Computed values

## Cu3Ga7Al4(NH3)4Se18 (C2)
HSE06 results
calculated smallest direct band-gap energy E_g,dir: 1.47 eV

## monoclinic NbKO2 (Cm)
HSE06 results
calculated smallest direct band-gap energy E_g,dir: 2.03 eV
calculated SOC-corrected band gap: 1.90 eV

## orthorhombic Cu2BaSe2 (Pnma)
HSE06 results
calculated smallest direct band-gap energy E_g,dir: 1.69 eV
experiment: optical gap 1.8 eV (roughly, at room temperature, by optical transmission and diffuse reflectance, on a polycrystal)

## orthorhombic Ba4As2Se (Pbam)
HSE06 results
calculated smallest direct band-gap energy E_g,dir: 0.69 eV
calculated SOC-corrected band gap: 0.63 eV